{"compound": "monoclinic ordered GaAs0.25Sb0.75", "space_group": "Cm", "system": "pressurized to 1.5 GPa", "method": "r²SCAN", "cell parameter a [Å]": 13.99, "unit-cell parameter b [Å]": 4.228, "c lattice constant [Å]": 7.310, "mass density [g/cm^3]": 5.612, "average nearest-neighbor distance [Å]": 2.537, "minimum first-shell coordination distance d_min of As [Å]": 2.448}
{"compound": "4H-SiC", "space_group": "P63mc", "system": "+3% biaxial strain in the (0001) plane", "experimental value": "unstrained SiC (4H, P63mc): a = 3.07 Å (300 K), density 3.22 g/cm³ (298 K, from lattice parameters)", "method": "PBEsol", "cell parameter a [Å]": 3.172, "c lattice constant [Å]": 10.02, "mass density [g/cm^3]": 3.050, "average nearest-neighbor distance [Å]": 1.899, "minimum first-shell coordination distance d_min of Si [Å]": 1.895, "d_max from Si to its first coordination shell [Å]": 1.931}
{"compound": "rhombohedral ordered Ga0.5In0.5P0.5Sb0.5", "space_group": "R3m", "system": "under uniaxial strain of -0.8% in the [0001] direction", "method": "PBEsol", "cell parameter a [Å]": 4.246, "c lattice constant [Å]": 20.57, "mass density [g/cm^3]": 5.231, "average nearest-neighbor distance [Å]": 2.471, "minimum first-shell coordination distance d_min of Sb [Å]": 2.615, "d_max from Sb to its first coordination shell [Å]": 2.806}
{"compound": "monoclinic CuGaW2O8", "space_group": "P2", "method": "PBE", "cell parameter a [Å]": 4.668, "unit-cell parameter b [Å]": 5.728, "c lattice constant [Å]": 4.992, "mass density [g/cm^3]": 7.825, "average nearest-neighbor distance [Å]": 1.903, "interaxial angle β in the conventional cell [deg]": 90.88}
{"compound": "rhombohedral ordered ZnGa0.5In1.5O4", "space_group": "R-3m", "system": "biaxially strained by -2.4% in the (0001) plane", "method": "r²SCAN", "cell parameter a [Å]": 6.101, "c lattice constant [Å]": 15.40, "mass density [g/cm^3]": 6.750, "average nearest-neighbor distance [Å]": 2.020, "minimum first-shell coordination distance d_min of Zn [Å]": 1.966, "d_max from Zn to its first coordination shell [Å]": 2.002}
{"compound": "W2GeSi3", "space_group": "Amm2", "system": "+3% biaxial strain in the (100) plane", "method": "PBEsol", "cell parameter a [Å]": 4.516, "unit-cell parameter b [Å]": 4.704, "c lattice constant [Å]": 8.141, "mass density [g/cm^3]": 10.07, "average nearest-neighbor distance [Å]": 2.617, "minimum first-shell coordination distance d_min of W [Å]": 2.599}
{"compound": "Ta2NbSi6", "space_group": "C222", "system": "+0.8% biaxial strain in the (100) plane", "method": "PBE", "cell parameter a [Å]": 4.794, "unit-cell parameter b [Å]": 8.402, "c lattice constant [Å]": 6.659, "mass density [g/cm^3]": 7.717, "average nearest-neighbor distance [Å]": 2.603, "minimum first-shell coordination distance d_min of Si [Å]": 2.586}
{"compound": "orthorhombic Si2GeO6", "space_group": "C222", "system": "under uniaxial strain of +0.8% in the [100] direction", "method": "PBE", "cell parameter a [Å]": 5.208, "unit-cell parameter b [Å]": 9.091, "c lattice constant [Å]": 5.675, "mass density [g/cm^3]": 2.778, "average nearest-neighbor distance [Å]": 1.639, "minimum first-shell coordination distance d_min of Ge [Å]": 1.745}
{"compound": "AgGaSeTe", "space_group": "Cc", "system": "+2.4% biaxial strain in the (001) plane", "method": "PBEsol", "cell parameter a [Å]": 8.824, "unit-cell parameter b [Å]": 8.824, "c lattice constant [Å]": 7.048, "mass density [g/cm^3]": 5.845, "average nearest-neighbor distance [Å]": 2.538, "minimum first-shell coordination distance d_min of Se [Å]": 2.448}
{"compound": "TaNbS5", "space_group": "I4mm", "method": "r²SCAN", "cell parameter a [Å]": 6.479, "c lattice constant [Å]": 11.37, "mass density [g/cm^3]": 3.021, "average nearest-neighbor distance [Å]": 2.321}
{"compound": "K2CoSe2", "space_group": "Ibam", "system": "no spin", "method": "PBEsol", "cell parameter a [Å]": 6.837, "unit-cell parameter b [Å]": 12.90, "c lattice constant [Å]": 6.047, "mass density [g/cm^3]": 3.676, "average nearest-neighbor distance [Å]": 2.693}
{"compound": "α-NaS", "space_group": "P-62m", "system": "+2% uniaxial strain along [11-20]", "experimental value": "unstrained NaS (α, Na2O2 type, P-62m): density 2.01 g/cm³; unstrained NaS (P-62m): a = 7.629, c = 5.394 Å (X-ray rotation and powder photographs)", "method": "PBEsol", "cell parameter a [Å]": 7.585, "c lattice constant [Å]": 5.257, "mass density [g/cm^3]": 2.066, "average nearest-neighbor distance [Å]": 2.504, "minimum first-shell coordination distance d_min of Na [Å]": 2.832, "d_max from Na to its first coordination shell [Å]": 2.937}